MgVGe (space group P4/nmm) was studied in BLYP, where its average volume per atom equals 17.6 Å³ per atom. Within HISS, ScNbW4 (space group F-43m) (on the lattice of ScZrW4) is found to have a calculated bandgap of 0.00 eV. Within HSE06, tetragonal LiCuGa₂Se₄ (space group I-4) is found to have a heat of formation of -0.84 eV per atom. Ga3BN2P2 (space group P-4m2) was studied in GGA-PBEsol, where its elastic stiffness coefficient c33 equals 227.0 GPa, its elastic stiffness coefficient c44 equals 118.6 GPa, its ν (Hill average) equals 0.240, its Vickers hardness HV from an empirical formula equals 13.88 GPa, its polycrystalline P-wave velocity equals 7.460 km/s and its aggregate shear-wave velocity VS equals 4.366 km/s. BN (space group P-6m2) (at 3 GPa) was studied in r2SCAN+rVV10 (remark: without LO-TO splitting), where its highest Γ-point phonon frequency equals 1382 cm⁻¹. Experiment gives BN (hexagonal, P63/mmc) at ambient pressure a highest zone-centre phonon of 1370 cm⁻¹ (Lorentz oscillator parameters from literature infrared data). Within LDA, orthorhombic OsAu₅ (space group Cmmm) is found to have an average DOS within approximately ±0.2 eV of the Fermi level of 0.822 states/eV per atom. Within PBEsol on HSE06 bands + SOC, trigonal ordered In₀.₅Al₀.₅P₀.₅As₀.₅ (space group P3m1) (-3% [1-100] uniaxial strain) is found to have an electron mobility averaged over all directions at 300 K of 257.6 cm²/Vs, a mean transverse electron mobility (⊥ to the loading axis, 300 K) of 328.3 cm²/Vs, a hole mobility μh at 300 K (averaged over directions) of 280.1 cm²/Vs, a longitudinal hole mobility μh (along the stress, T = 300 K) of 568.5 cm²/Vs and a mean hole mobility transverse to the applied stress at 300 K of 136.0 cm²/Vs. Within rev-vdW-DF2, rhombohedral Sr₂RuGa (space group R3m) (4.5 GPa) is found to have a lowest zone-centre optic mode frequency (negative when imaginary) of 88.27 cm⁻¹.